First-principles data

DFT-PBE predicts that CaVCl5 [C2/c] has a volume of 24.7 A^3/atom. As measured, Pt3Ti (Pm-3m) has a volume of 14.80 Å³/atom (diffraction). DFT-r2SCAN predicts that Cu3Au-type Pt3Ti has a volume of 15.1 A^3/atom. Measurements on Pb2Se2VO8Cl (P21) at ambient pressure find a volume of 15.75 Å³/atom (293 K, diffraction). PET-OMat-S (machine-learned potential) gives Pb2Se2VO8Cl [P2_1] (at 2 GPa) a volume of 15.8 A^3/atom. MACE-MPA-0 (machine-learned potential) gives NbVCN [R3m] a volume of 10.1 A^3/atom. PET-OMAD-S+D3(BJ) (machine-learned potential) gives Ge5SiP6 [Cm] (-1.2% strain applied along the [100] axis) a volume of 18.2 A^3/atom. PET-OMat-S (machine-learned potential) predicts that MnFePtNi intermetallic [Cmmm] (at 1.5 GPa) has a volume of 12.0 A^3/atom. DFT (LDA) gives In2CO [P3m1] a volume of 15.9 A^3/atom. rigid-ion Morse (force field) gives ordered Si0.75Ge0.25O2 [P1] a volume of 18.9 A^3/atom. In the lab, Ni2Si (P63/mmc) shows a volume of 10.51 Å³/atom (diffraction). DFT-PBE predicts that hexagonal Ni2Si has a volume of 11.0 A^3/atom. DFT-PBEsol predicts that the hafnium niobium vanadium oxide Hf2NbVO8 [Cmm2] (-3% strain applied along the [100] axis) has a volume of 11.4 A^3/atom. rev-vdW-DF2 gives the tin magnesium oxide Sn5MgO6 [P4mm] (+0.75% isotropic strain within the (001) plane) a volume of 18.1 A^3/atom. DFT-PBEsol predicts that alpha-BiLi has a volume of 23.0 A^3/atom. MACE-MPA-0 (machine-learned potential) predicts that MnCoNi2 intermetallic [Pmmm] has a volume of 11.4 A^3/atom. PET-OMat-S (machine-learned potential) predicts that Fe3Co2 intermetallic [I4/mmm] (+0.75% isotropic strain within the (001) plane) has a volume of 11.6 A^3/atom. Experimentally, WN2 (R-3m) has a volume of 13.18 Å³/atom (diffraction). DFT-PBE gives the tungsten nitride WN2 [P6_3/mmc] a volume of 9.6 A^3/atom. PET-OMAD-S (machine-learned potential) gives C2Si3 [Imm2] a volume of 12.0 A^3/atom.